Simulation summary

Q: What does DFT-HSE06 give for ordered FeCoSi0.25Ge0.75 [P-1, #2] (remark: doubtful: the cells may be in different spin or electronic states, so their differences needn't come from the stated change)?
A: The mean density of states in a window of roughly ±0.4 eV centred on EF is 0.255 states/eV per atom and the spin polarization near EF is -13.55 %.

Q: What does DFT-PBEsol give for Cr5Ru3 [Cmmm]?
A: The polycrystalline transverse sound velocity is 3.196 km/s and the Debye temperature derived from elastic moduli is 463.1 K.

Task: estimate the DFT-HSE06 result for A15 Ti3Ir (ε = +2% along [001], all other strain components zero).
Answer: mean density of states in a window of roughly ±0.2 eV centred on EF 0.796 states/eV per atom, strain energy Es 2.643 meV per atom and uniaxial stress σ (positive in tension) 2.920 GPa

Experimentally, RhIn (Pm-3m) has a volume of 16.32 Å³/atom (diffraction).
Q: What does DFT-PBEsol give for CsCl-type RhIn?
A: The V/N is 16.2 A^3/atom.

Task: estimate the GFN1-xTB (tight binding) result for Rh7Al [Fm-3m].
Answer: V/N 13.5 A^3/atom

Task: estimate the DFT-r2SCAN result for MgYIr4 [F-43m, #216] (remark: without LO-TO splitting).
Answer: highest-frequency Γ mode without LO–TO splitting 248 cm⁻¹

Q: What does DFT-r2SCAN give for Cr3MnO8 [Cm]?
A: The density is 4.327 g/cm^3, the average nearest-neighbor distance is 1.817 Å, the a is 11.83 Å, the unit-cell edge length b is 3.742 Å, the c-axis length is 6.168 Å and the angle β between the conventional lattice vectors a and c is 107.7 degrees.

Q: What does Stillinger-Weber (force field) give for ordered Cd0.75Zn0.25S0.5Te0.5 [Pm, #6]?
A: The V/N is 27.9 A^3/atom.

Q: What does WC give for LiHfCoGe [F-43m, #216]?
A: The V/N is 13.3 A^3/atom.

Task: estimate the DFT-r2SCAN result for Mg7Se5Te2 [R3m, #160] (+1% uniaxial deformation along [11-20]).
Answer: electron effective mass m* 0.22 m₀

Q: What does PET-OMat-S (machine-learned potential) give for Co2Pt5Ir3Si5 [R3m]?
A: The ΔEf is -0.09 eV/atom.

Q: What does DD-RSH-CAM+SOC give for CsKPdSe2 [Imm2]?
A: The computed Eg is 2.20 eV.

Q: What does EV93 give for Fr8Pd4Bi3Sb [Imm2, #44]?
A: The mean density of states in a window of roughly ±0.4 eV centred on EF is 0.700 states/eV per atom.

Q: What does DFT-r2SCAN give for MgCo2F6 [P-31m, #162] (remark: doubtful: it relaxed to a cell whose proportions differ from the given one's by over 8%)?
A: The net magnetization is 0.67 Bohr magnetons per atom.

Q: What does rVV10 give for C5RuSe5 [C2/c] (at 4 GPa)?
A: The harmonic average of the effective mass of holes over crystal directions is 0.938 m₀.

Q: What does DFT-r2SCAN give for MnIrCoAl [P4/nmm, #129] (remark: without LO-TO splitting)?
A: The highest-frequency Γ mode without LO–TO splitting is 349 cm⁻¹.